LiBe₂F₅ (lithium beryllium fluoride) (C2) | r2SCAN | E_f: -3.37 eV/atom
YMg2 (Fd-3m) | r2SCAN | E_f: -0.11 eV/atom [measured: YMg2 (P63/mmc): formation enthalpy -42.61 kJ/mol (calorimetry)]
Ti-Au-Al compound Ti₂Au₂Al (I4/mmm) | PBEsol | E_f: -0.42 eV/atom
NaBaRhH₆ (sodium barium rhodium hydride) (F4̄3m) | r2SCAN | E_f: -0.56 eV/atom
LaSbF₆ (Amm2) | r²SCAN+rVV10 | E_f: -3.50 eV/atom
Sr-Pb-Sn compound SrPbSn (P3̄m1) | r²SCAN+rVV10 | E_f: -0.55 eV/atom
DyCuS₂ (dysprosium copper sulfide) (R3̄m) | r2SCAN | E_f: -1.52 eV/atom
Cs₃Lu₃Hf₂S₁₀ (cesium lutetium hafnium sulfide) (Cm) | r²SCAN+rVV10 | E_f: -2.07 eV/atom
NaZnAs (sodium zinc arsenide) (Pca2₁) | r2SCAN | E_f: -0.47 eV/atom
Bi₈GaB₂₃S₄₈ (P1) | r²SCAN+rVV10 | E_f: -0.45 eV/atom
LaNiAs (lanthanum nickel arsenide) (P6₃/mmc) | r2SCAN | E_f: -1.17 eV/atom
CsZnPS4 (I222) | r²SCAN+rVV10 | E_f: -0.85 eV/atom
D022 NbGa₃ | r2SCAN | E_f: -0.35 eV/atom
Cd2ZnTe3 (C2) | r²SCAN+rVV10 | E_f: -0.52 eV/atom
Dy(OH)2Cl (P21/m) | rev-vdW-DF2 | E_f: -2.23 eV/atom
Sc-Ni-In compound Sc₂Ni₂In (P4/mbm) | r2SCAN | E_f: -0.53 eV/atom